Computed values

Formula & Symmetry & System & observed & Functional & Remark & Result \\
\hline
TaLuN$_{2}$O & Ima2, orthorhombic & - & - & DSH+SOC & - & theoretical bandgap energy 2.2 eV \\
Al$_{2}$PtNi & P4/mmm, tetragonal & - & - & BEEF-vdW & - & formation energy per atom -0.8 eV per atom \\
Ca$_{2}$P$_{2}$O$_{7}$ & C2/m, monoclinic & - & Ca2P2O7 (P41): volume 12.27 Å³/atom (diffraction) & HSE06 & - & volume 13 Å³/atom \\
GaAgSc & P$\bar{6}$m2, hexagonal & - & - & PBEsol & - & bulk modulus B$_{0}$ 96 GPa \\
Au$_{5}$Ta & C2/m, monoclinic & - & - & PBEsol & - & bulk modulus B$_{0}$ 178 GPa \\
AgSbS & Pmn2$_{1}$, orthorhombic & - & - & PET-OMat-S (machine-learned potential) & without LO-TO splitting & highest Γ-point phonon frequency 302 cm-1 \\
VPt2S6 & C2/m & - & - & r²SCAN+D3(BJ) & doubtful: the run may have ended in a false, metastable or unconverged electronic or spin state & magnetization M 0.1 μB/atom \\
CuZr$_{2}$Sb$_{3}$ & P$\bar{4}$m2, tetragonal & - & - & PET-MAD-S 1.6 (machine-learned potential) & - & formation energy per atom -0.5 eV per atom \\
LuBr2Cl & P1 & on the lattice of InBr2Cl & - & r²SCAN+rVV10 & - & wavenumber of the lowest-lying optical phonon at the Brillouin zone centre (negative if imaginary) 52.19 cm-1 \\
wurtzite MgSe & P63mc & - & - & LDA & - & volume 25 Å³/atom \\
Cu$_{2}$HfSi$_{2}$ & I4/mmm, tetragonal & - & - & r²SCAN & - & formation energy per atom -0.4 eV per atom \\
BiNaS$_{2}$ & R$\bar{3}$m, rhombohedral & on the lattice of CuBiS2 & - & r²SCAN & - & wavenumber of the lowest-lying optical phonon at the Brillouin zone centre (negative if imaginary) -157.0 cm-1; one-third of the trace of the high-frequency dielectric tensor 6.793; direction-averaged n(0) 2.606; linear birefringence (e-ray index minus o-ray index) -1.011 \\
Pd5Zn & Cmmm & - & - & HSE06 & without LO-TO splitting & highest Γ-point phonon frequency 215 cm-1 \\
Sn$_{2}$NiBa & R$\bar{3}$m, rhombohedral & on the lattice of BaPdSn2 & - & PBEsol & without LO-TO splitting & highest Γ-point phonon frequency 142 cm-1 \\
AlIrS & Pmn2$_{1}$, orthorhombic & on the lattice of IrGaS & - & HSE06 & - & theoretical min. direct gap 1.588 eV \\
blue gold (In$_{2}$Au) & - & -0.75% uniaxial strain along [110] & unstrained In2Au (Fm-3m): volume 22.91 Å³/atom (diffraction) & HSE06 & - & volume 24 Å³/atom \\
In$_{8}$AgCuAu$_{2}$ & I4/mmm, tetragonal & - & - & PBEsol+D3 & doubtful: it includes the strain energy of another functional's geometry & ΔE$_{mix}$ vs. P4/mmm AuCuIn$_{4}$ and P4/mmm AuAgIn$_{4}$ -1.276 meV per atom \\
Te$_{4}$As$_{3}$PCl$_{4}$ & P3m1, trigonal & - & - & PET-MAD-S 1.6+D3(BJ) (machine-learned potential) & - & volume 26 Å³/atom \\
SiGeC2 & Ama2 & - & - & HSE06 & - & density of states N(E) averaged over approximately E$_{F}$ ± 0.4 eV 0.191 states/eV per atom; highest zone-center phonon frequency of the computed cell 1265 cm-1 \\
GaTaTiC & P$\bar{3}$m1, trigonal & -3% biaxial strain in the (0001) plane & - & MACE-MPA-0 (machine-learned potential) & - & wavenumber of the lowest-lying optical phonon at the Brillouin zone centre (negative if imaginary) 72.32 cm-1 \\
PdRb$_{2}$O$_{2}$ & Immm, orthorhombic & - & - & PET-OMAD-S (machine-learned potential) & - & polycrystalline shear modulus in the Voigt-Reuss-Hill approximation 25.26 GPa; Hill Young's modulus E$_{H}$ 65.97 GPa; Poisson's ratio (Hill) 0.306; longitudinal sound velocity v$_{l}$ (polycrystalline) 3.931 km s⁻¹; shear sound speed (polycrystalline) 2.078 km s⁻¹; elastic Debye temperature θ$_{D}$ 266.0 K \\
Ti$_{2}$HgZnO$_{6}$ & R3, rhombohedral & +2.4% uniaxial strain along [0001] & - & PBEsol & without LO-TO splitting & highest Γ-point phonon frequency 673 cm-1 \\
ordered Ga$_{0.25}$Al$_{0.75}$N & C2/m, monoclinic & - & Ga0.25Al0.75N (alloy, P63mc): band gap 5.2 eV (film, doped, 295 K, photoluminescence) & HSE06 & - & theoretical bandgap energy 4.6 eV \\
Zr4CoNi & I422 & - & - & PET-OMat-S (machine-learned potential) & - & highest zone-center phonon frequency of the computed cell 201.9 cm-1; ΔE$_{mix}$ vs. I4/mcm Zr$_{2}$Co and I4/mcm Zr$_{2}$Ni 4.197 meV per atom \\
Sr$_{6}$SeTe$_{3}$S$_{2}$ & C2, monoclinic & - & - & PET-MAD-S 1.6 (machine-learned potential) & - & polycrystalline shear modulus in the Voigt-Reuss-Hill approximation 26.28 GPa; Hill Young's modulus E$_{H}$ 64.94 GPa; Poisson's ratio (Hill) 0.236; longitudinal sound velocity v$_{l}$ (polycrystalline) 4.145 km s⁻¹; shear sound speed (polycrystalline) 2.438 km s⁻¹; elastic Debye temperature θ$_{D}$ 251.0 K \\
ordered GaP$_{0.2}$As$_{0.8}$ & I$\bar{4}$m2, tetragonal & - & GaP0.2As0.8 (alloy, F-43m): band gap 1.65 eV (300 K, direct, electroreflectance) & r²SCANh & - & theoretical min. direct gap 1.687 eV \\
orthorhombic NiGe & Pnma & +1.5% uniaxial strain along [010] & NiGe (Pnma): resistivity 16 μΩ cm (film, germanide formed on Ge at 300-500 C) & PBEsol & - & room-temperature resistivity 10 μΩ cm \\
ZrGe$_{2}$O$_{6}$ & P$\bar{3}$1m, trigonal & - & - & MACE-MPA-0 (machine-learned potential) & - & formation energy per atom -2.4 eV per atom \\
Bi$_{2}$CuAgS$_{2}$Te$_{2}$ & C2, monoclinic & - & - & PBEsol & - & volume 29 Å³/atom \\
InScCl$_{4}$Br$_{2}$ & C2, monoclinic & - & - & MS0 & doubtful: it includes the strain energy of another functional's geometry & formation energy per atom -1.7 eV per atom \\
AlZnPSe & R3m, rhombohedral & +0.8% biaxial strain in the (0001) plane & - & PET-OMAD-S (machine-learned potential) & - & strain energy 1.320 meV per atom; average in-plane stress (tensile positive) 1.215 GPa \\
InTi$_{2}$ZrB & P4/mmm, tetragonal & - & - & PET-OMat-S (machine-learned potential) & - & polycrystalline shear modulus in the Voigt-Reuss-Hill approximation 81.32 GPa; Hill Young's modulus E$_{H}$ 198.2 GPa; elastic stiffness coefficient c$_{11}$ 246.3 GPa; elastic stiffness coefficient c$_{12}$ 62.76 GPa; elastic stiffness coefficient c$_{13}$ 44.87 GPa; elastic stiffness coefficient c$_{33}$ 257.9 GPa \\